Computed values

cubic Cs₂KVBr₆ in Fm3̄m, spins ferromagnetic
functional: WC
spin polarization near the Fermi level: 100 %
largest on-site spin moment: 1.808 μ_B

cubic CaTlO₃ in Pm3̄m
functional: MACE-MPA-0 (machine-learned potential)
arithmetic mean of the Voigt and Reuss shear moduli: 27.39 GPa
Hill-averaged Young's modulus: 75.06 GPa
single-crystal elastic constant C11: 170.3 GPa
single-crystal elastic constant C12: 59.16 GPa
single-crystal elastic constant C44: 16.34 GPa
VRH Poisson's ratio: 0.370

monoclinic WCr₁₀ in C2/m, -0.5% biaxial strain in the (010) plane
functional: PET-MAD-S 1.6 (machine-learned potential)
strain energy: 0.916 meV per atom
mean in-plane stress (negative in compression): -2.389 GPa

cubic RuAl₂ in Fm3̄m
functional: r²SCAN
D_calc: 5.223 g/cm3
⟨dNN⟩: 2.520 Å
lattice constant a: 5.820 Å
avg. NN distance at the Ru site (8 neighbors): 2.520 Å
lab value: RuAl2 (Fddd): density 6.206 g/cm³ (X-ray)

monoclinic Ag₂ZnSnSTe₃ in Cm, +2% biaxial strain in the (001) plane
functional: mTASK
50th-percentile optical transition energy: 4.123 eV

rhombohedral Li₂AgAsI₆ in R3̄, at 4 GPa
functional: GGA-PBEsol
directional harmonic mean hole mass ⟨1/mh*⟩⁻¹: 0.436 m_0

orthorhombic MgTiCdGa in Pmmm, -1.5% biaxial strain in the (010) plane
functional: HSE
electronic DOS in a window of about ±0.2 eV centered on the Fermi energy: 0.306 states/eV per atom
mean Fermi velocity ⟨vF⟩: 6.381 10⁵ m/s

rhombohedral Y₂Zn₁₇ in R3̄m, +2.4% biaxial strain in the (0001) plane
functional: r²SCAN
lattice constant a: 9.080 Å
length of lattice vector c: 12.82 Å
D_calc: 7.016 g/cm3
⟨dNN⟩: 2.608 Å
shortest Zn–X distance (X in the first shell): 2.538 Å
longest center-to-vertex distance in the Zn coordination polyhedron: 3.221 Å
lab value: unstrained Y2Zn17 (R-3m): a = 8.971, c = 13.139 Å (single crystal, single-crystal diffraction)

Ca10N4SeS3 in P1
functional: PET-OMAD-S (machine-learned potential)
B0: 61 GPa

monoclinic Mn₂GeBr₆ in C2/m
functional: rVV10
remark: doubtful
electron effective mass m*: 1.73 m_0

TeI4 in I41/amd, +1.2% biaxial strain in the (001) plane
functional: SevenNet-0+D3(BJ) (machine-learned potential)
volume per atom: 41.4 Å³ per atom

Hf2Mo2TiO10 in R3m
functional: r²SCAN
volume per atom: 10.1 Å³ per atom

orthorhombic ZrAuSn in Pnma
functional: SCAN+rVV10
electronic DOS in a window of about ±0.4 eV centered on the Fermi energy: 0.415 states/eV per atom

orthorhombic Zr₂WRu₃Si₃ in Amm2, +3% biaxial strain in the (001) plane
functional: GGA-PBEsol
volume per atom: 15.4 Å³ per atom

tetragonal SrMg₂Hg₂ in I4/mmm
functional: PET-OMat-S (machine-learned potential)
E_f: -0.38 eV atom⁻¹

tetragonal TiTa₄Mn₅ in P4/mmm
functional: HSE
lowest zone-centre optic mode frequency (negative when imaginary): 58.01 cm^-1

trigonal Zr₂Ni₁₂Si₇ in P3̄, -2.4% biaxial strain in the (11-20) plane
functional: r²SCAN
volume per atom: 11.9 Å³ per atom

tetragonal AuSn₄ in I4₁/a
functional: GGA-PBEsol
electronic DOS in a window of about ±0.2 eV centered on the Fermi energy: 0.491 states/eV per atom
total-energy difference E − E_Ccce: 40.67 meV per atom

CdI2-type PdTe₂, +3% biaxial strain in the (10-10) plane
functional: HSE
calculated band-gap energy: 0.00 eV
lab value: unstrained PdTe2 (P-3m1): band gap 0 eV (a metal, no gap)

BaIn4GeSi2 in P4/mmm
functional: HSE
calculated band-gap energy: 0.00 eV

rhombohedral Sc₄AuCu₂Zn in R3̄m
functional: r²SCAN
E_f: -0.47 eV atom⁻¹

LiN3 in R-3m
functional: GGA-PBEsol
remark: doubtful
directional harmonic mean hole mass ⟨1/mh*⟩⁻¹: 2.012 m_0

Sn2ZrS3Te3 in P3m1
functional: rev-vdW-DF2
volume per atom: 27.1 Å³ per atom

monoclinic CsSbF₄ in C2
functional: GGA-PBEsol
volume per atom: 21.6 Å³ per atom
lab value: CsSbF4 (Pbam): volume 20.03 Å³/atom (diffraction)

tetragonal BaV₅O₈ in P4/m
functional: r²SCAN-L
volume per atom: 10.8 Å³ per atom

rhombohedral KTlBr₂ in R3̄m
functional: SOGGA11-X
single-crystal elastic constant C33: 24.74 GPa
single-crystal elastic constant C44: 12.33 GPa
VRH Poisson's ratio: 0.316
longitudinal sound speed in the polycrystalline material: 2.511 km s⁻¹
shear sound speed (polycrystalline): 1.302 km s⁻¹
elastic Debye temperature θD: 129.3 K

K2BaSnI6 in R3, at 1 GPa
functional: PET-OMat-S+D3(BJ) (machine-learned potential)
volume per atom: 44.4 Å³ per atom

monoclinic C₂₆H₁₀F₄S₄ in P2₁/c, at 0.5 GPa
functional: r²SCAN+D3(BJ)
lowest zone-centre optic mode frequency (negative when imaginary): 21.93 cm^-1

Pb5SnSe6 in P-3m1, +3% uniaxial strain along [0001]
functional: PET-OMAD-S (machine-learned potential)
volume per atom: 28.2 Å³ per atom

hexagonal VRh₇ in P6̄m2, on the lattice of VCo7
functional: r²SCAN
B0: 750 GPa

hexagonal Zr₂CuAs₂ in P6₃/mmc
functional: HSE
lowest zone-centre optic mode frequency (negative when imaginary): 72.95 cm^-1

monoclinic Ti₂TaNbCo₄Al₄ in Cm
functional: mBEEF
calculated band-gap energy: 0.00 eV